{"formula": "ordered NbAs0.25P0.75", "sg": "C2", "case": "under biaxial strain of -1% in the (001) plane", "xc": "PET-OMat-S (machine-learned potential)", "cell volume per atom [Å³/atom]": 16.3}
{"formula": "PdAuSn8", "sg": "C222", "case": "[010] axis strained by +1.6%, remaining dimensions unchanged", "xc": "PET-MAD-S 1.6 (machine-learned potential)", "strain energy per atom [meV per atom]": 1.445, "uniaxial stress (+ tensile, − compressive) [GPa]": 1.146}
{"formula": "zinc tin nitride", "sg": "P3m1", "xc": "LDA", "remark": "without LO-TO splitting", "top zone-centre optical mode [cm^-1]": 631}
{"formula": "Hf2TiSiO8", "sg": "I-4m2", "case": "uniaxial strain ε = +2.4% along [110]", "xc": "PBEsol", "cell volume per atom [Å³/atom]": 11.4}
{"formula": "VMoN2", "sg": "P4/mmm", "xc": "PBEsol", "cell volume per atom [Å³/atom]": 9.3}
{"formula": "CuBiOTe", "sg": "P4/nmm", "xc": "MS2", "remark": "doubtful", "N(E) within ~0.2 eV of EF [states/eV per atom]": 0.075}
{"formula": "cubic hafnium(IV) oxide", "sg": "Fm-3m", "measured": "volume 11.15 Å³/atom (diffraction)", "xc": "r²SCAN+SOC", "cell volume per atom [Å³/atom]": 10.6}
{"formula": "CsGaOS", "sg": "Pmm2", "xc": "PBEsol", "heat of formation [eV/atom]": -1.17}
{"formula": "SnSi4C3Ge2", "sg": "P3m1", "xc": "rev-vdW-DF2", "lattice parameter a [Å]": 3.138, "lattice parameter c [Å]": 17.50, "density [g/cm^3]": 4.588, "average nearest-neighbor distance ⟨dNN⟩ [Å]": 2.101}
{"formula": "Ba2YInSe5", "sg": "Cmc2_1", "case": "under biaxial strain of +0.5% in the (001) plane", "measured": "unstrained Ba2YInSe5 (Cmc21): band gap 2.31 eV (powder, diffuse reflectance)", "xc": "LDA", "calculated smallest direct gap [eV]": 1.052}
{"formula": "SrPbTi2O6", "sg": "Fm-3m", "case": "+2% biaxial strain in the (001) plane", "xc": "MACE-MPA-0 (machine-learned potential)", "strain energy per atom [meV per atom]": 9.272, "average in-plane stress (σxx + σyy)/2 (tensile > 0) [GPa]": 5.782}
{"formula": "Ti5Ge3", "sg": "P6_3/mcm", "case": "[0001] axis strained by +3%, remaining dimensions unchanged", "xc": "PBEsol", "N(E) within ~0.4 eV of EF [states/eV per atom]": 0.793, "strain energy per atom [meV per atom]": 11.17, "uniaxial stress (+ tensile, − compressive) [GPa]": 7.327}
{"formula": "WSe3", "sg": "P-421m", "xc": "LDA", "N(E) within ~0.4 eV of EF [states/eV per atom]": 0.614}
{"formula": "B3Sb2As", "sg": "Imm2", "case": "(001)-plane biaxial strain: +1.5%, cell clamped out of plane", "xc": "TASK", "hole eff. mass (directional harmonic avg.) [m0]": 0.176}
{"formula": "Li2NbOsO6", "sg": "R3", "xc": "PBE", "lattice parameter a [Å]": 5.168, "lattice parameter c [Å]": 13.72, "density [g/cm^3]": 6.169, "average nearest-neighbor distance ⟨dNN⟩ [Å]": 1.973}
{"formula": "Ni2InSb", "sg": "P2_1", "xc": "PBE", "lattice parameter a [Å]": 5.164, "lattice constant b [Å]": 5.065, "lattice parameter c [Å]": 5.301, "density [g/cm^3]": 8.546, "average nearest-neighbor distance ⟨dNN⟩ [Å]": 2.595, "β (conventional cell) [deg]": 97.24}
{"formula": "Li2HfWO6", "sg": "C2", "case": "uniaxial strain ε = +1.6% along [001]", "xc": "HSE06@PBE", "calculated smallest direct gap [eV]": 5.362}
{"formula": "hexagonal molybdenum monophosphide", "xc": "RPBE+SOC", "N(E) within ~0.2 eV of EF [states/eV per atom]": 0.384, "mean Fermi velocity ⟨vF⟩ [10⁵ m/s]": 6.263}
{"formula": "Lu2YN3", "sg": "Immm", "xc": "PBE", "remark": "doubtful", "calculated VBM–CBM gap [eV]": 0.00}
{"formula": "anatase-type zirconium(IV) oxide", "case": "uniaxial strain ε = +1.5% along [001]", "measured": "unstrained ZrO2 (P21/c): volume 11.74 Å³/atom (diffraction)", "xc": "rigid-ion Morse (force field)", "cell volume per atom [Å³/atom]": 14.4}
{"formula": "AuAg3In", "sg": "R3m", "case": "+3% biaxial strain in the (0001) plane, other dimensions held", "xc": "PBEsol", "average nearest-neighbor distance ⟨dNN⟩ [Å]": 2.899, "shortest In–X distance (X in the first shell) [Å]": 3.021, "distance from In to its farthest first-shell neighbor [Å]": 3.060}
{"formula": "HfGeTi2Se8", "sg": "Pmm2", "xc": "PBE", "N(E) within ~0.4 eV of EF [states/eV per atom]": 0.319}
{"formula": "galena (PbS)", "sg": "Fm-3m", "measured": "volume 25.86 Å³/atom (120 K, diffraction)", "xc": "rev-vdW-DF2", "cell volume per atom [Å³/atom]": 26.5}
{"formula": "Sn2SO5", "sg": "C2/m", "xc": "r2SCAN", "electron band mass [m0]": 0.66}